Calculated properties

GaAl2N3 (C222), +1% biaxial strain in the (100) plane; r2SCAN meta-GGA; volume: 10.8 Å³/atom
MoNbW (No. 156), -1% biaxial strain in the (0001) plane; DFT (PBE) (remark: doubtful: the average over energy may be far from the value at the Fermi level itself, and can even change the other way); density of states within about 0.2 eV of the Fermi level: 0.489 states/eV per atom
MoSe2SnTe2, ultrathin sheet; DFT (PBE); density of states within about 0.2 eV of the Fermi level: 0.414 states/eV per atom
NbS4W (No. 187); vdW-DF-cx; density of states within about 0.2 eV of the Fermi level: 0.425 states/eV per atom
MgO4SnZn2 (No. 111), +1.6% uniaxial strain along [001], other dimensions held; HSE06@PBE (remark: doubtful: the step to a band edge, which was taken from another method's bands, may not hold here); calculated band gap: 1.48 eV
CdCuF4 (No. 123); DFT-LDA (remark: not the ground state); volume: 11.1 Å³/atom [experiment: CdCuF4 (I4/mcm): volume 12.21 Å³/atom (293 K, diffraction)]
Cd5Zn3S7Se (P3m1); PET-OMat-S (machine-learned potential); bulk modulus: 55 GPa
Ag8Cu7Al (P3m1), -1.5% uniaxial strain along [11-20]; EAM (force field); energy relative to the unstrained cell: 1.065 meV/atom; uniaxial stress, positive in tension: -1.546 GPa
CoNiO6Ti2 (No. 146); DFT (PBEsol) (remark: doubtful: the gap is so narrow that the bands may be crossed or inverted); calculated band gap: 0.13 eV
ordered Ga1.5Al0.5O3 (No. 8), -0.75% biaxial strain in the (010) plane; GFN1-xTB (tight binding); volume: 11.0 Å³/atom
LuScTe2 (R-3m); SCAN; density of states within about 0.2 eV of the Fermi level: 0.631 states/eV per atom; mean Fermi velocity: 5.820 10⁵ m/s
HfO6Si2 (No. 21), -2.4% biaxial strain in the (100) plane; WC; volume: 16.5 Å³/atom
AlInN3Sc (No. 156); DFT-LDA; volume: 10.4 Å³/atom
Sr2RuTiO6 (P4/mmm), -0.8% biaxial strain in the (001) plane; DFT (PBE); volume: 12.2 Å³/atom
Cu6S4SeTe (P3m1); DFT (PBEsol); lowest optical phonon at the zone centre (negative if imaginary): 26.08 cm⁻¹
B3N4Sc (No. 156); DFT-LDA (remark: doubtful: it includes the strain energy of another functional's geometry); formation energy: -1.11 eV/atom
HfZrMo4N6 (P3m1); MACE-MPA-0 (machine-learned potential); formation energy: -0.62 eV/atom
Al2CO (No. 187), at 9 GPa; DFT-LDA (remark: without LO-TO splitting); highest zone-center phonon: 813 cm-1
AlGa5P6 (No. 21), -2.4% biaxial strain in the (001) plane; DFT (PBEsol); calculated band gap: 1.22 eV
Hf4C3Si (P63/mmc), on the lattice of Ta4C3Si; r2SCAN meta-GGA (remark: doubtful); density of states within about 0.4 eV of the Fermi level: 0.156 states/eV per atom
elpasolite (AlF6K2Na), -2.25% biaxial strain in the (111) plane, other dimensions held; DFT (PBEsol); static dielectric constant: 6.4
AlIn2O6Sc (No. 146); DFT (PBE); volume: 11.7 Å³/atom
AgW3 (No. 10), -0.5% biaxial strain in the (001) plane; DFT (PBE); density of states within about 0.2 eV of the Fermi level: 0.644 states/eV per atom; energy relative to the unstrained cell: 0.824 meV/atom; mean in-plane stress, positive in tension: -1.590 GPa
ordered PbZr0.5Ti0.5O3 (No. 25); rev-vdW-DF2; calculated smallest direct gap: 2.319 eV
GeMgMn (No. 129), -0.75% uniaxial strain along [001]; DFT (PBE); mean transverse strain: 0.168 %
ordered In0.5Al1.5O3 (No. 146), on the lattice of GaAl3O6; PBE0; calculated band gap: 6.53 eV
cubic GeTe (Fm-3m); DFT (PBE); volume: 27.1 Å³/atom [experiment: volume 27.27 Å³/atom (diffraction)]
NiPt (No. 187), +1.2% uniaxial strain along [0001]; PET-OMat-S (machine-learned potential); volume: 13.6 Å³/atom
Mo4SSe7 (Cm), +0.8% biaxial strain in the (100) plane; GFN1-xTB (tight binding) (remark: doubtful: it relaxed to a cell whose proportions differ from the given one's by over 8%); hole mass (harmonic mean over directions): 1.228 m_e; energy relative to the unstrained cell: 1.264 meV/atom; mean in-plane stress, positive in tension: 1.235 GPa
α-quartz SiO2 (P3221), at 1.5 GPa; r2SCAN meta-GGA (remark: doubtful); hole mass (harmonic mean over directions): 3.143 m_e
ordered Ba0.5Sr0.5TiO3 (No. 38); WC (remark: doubtful); hole mass (harmonic mean over directions): 1.178 m_e
FeNiSSe (No. 25), -1% biaxial strain in the (001) plane; DFT-LDA; density of states within about 0.4 eV of the Fermi level: 0.730 states/eV per atom; largest spin moment on one atom: 2.220 μB